N2 Na3 O6 P1 (No. 44) by DFT-PBEsol => mean electronic dielectric constant ε∞ 2.512, directionally averaged long-wavelength refractive index 1.585
Ba1 Cl4 F4 Sr3 (No. 107) by DFT-PBE => mean electronic dielectric constant ε∞ 2.882, directionally averaged long-wavelength refractive index 1.698, linear birefringence (e-ray index minus o-ray index) -0.016
Sn2PbMg3Se6 (C2/m) by DFT-PBE (remark: doubtful) => mean electronic dielectric constant ε∞ 11.75, directionally averaged long-wavelength refractive index 3.428
scheelite-type CaSeO4 by DFT-PBE => mean electronic dielectric constant ε∞ 3.312, directionally averaged long-wavelength refractive index 1.820, linear birefringence (e-ray index minus o-ray index) -0.030
ZnGeN2 (R-3m) by DFT-PBEsol (remark: doubtful) => mean electronic dielectric constant ε∞ 8.645, directionally averaged long-wavelength refractive index 2.940 [experiment: ZnGeN2 (alloy, P63mc): refractive index = 2.35 (film, at 632.8 nm, rutile prism coupling)]
C1 Si2 Sn1 (No. 157) by DFT-PBEsol (remark: doubtful) => mean electronic dielectric constant ε∞ 16.08, directionally averaged long-wavelength refractive index 4.010
Ga2PSb (I-42d) by r2SCAN+D3(BJ)-ATM => mean electronic dielectric constant ε∞ 12.08, directionally averaged long-wavelength refractive index 3.476
Al1 Ga1 Li2 Te4 (No. 82) by DFT-PBEsol => mean electronic dielectric constant ε∞ 6.936, directionally averaged long-wavelength refractive index 2.634
Ba1 O6 Sn1 Sr1 Ti1 (No. 25) by DFT-PBE => mean electronic dielectric constant ε∞ 4.915, directionally averaged long-wavelength refractive index 2.217
NaCl-type CsH by DFT-PBEsol => mean electronic dielectric constant ε∞ 3.294
Ge3Si3N8 (P31c) by DFT-PBEsol => mean electronic dielectric constant ε∞ 4.712, directionally averaged long-wavelength refractive index 2.171
O5 P1 Ta1 (No. 129) by DFT-PBEsol => mean electronic dielectric constant ε∞ 4.105, directionally averaged long-wavelength refractive index 2.026, linear birefringence (e-ray index minus o-ray index) 0.079
Al2 As1 P1 (No. 8) by DFT-r2SCAN => mean electronic dielectric constant ε∞ 7.757, directionally averaged long-wavelength refractive index 2.785
ZrGeSi4N8 (Pm) by DFT-PBE => mean electronic dielectric constant ε∞ 5.127, directionally averaged long-wavelength refractive index 2.264
ZnO (P42/mnm) by DFT-PBE (remark: doubtful) => mean electronic dielectric constant ε∞ 5.210 [experiment: ZnO (P63mc): electronic permittivity = 3.7]
Sn3Si2GeC6 (Cm) by DFT-PBE => mean electronic dielectric constant ε∞ 8.761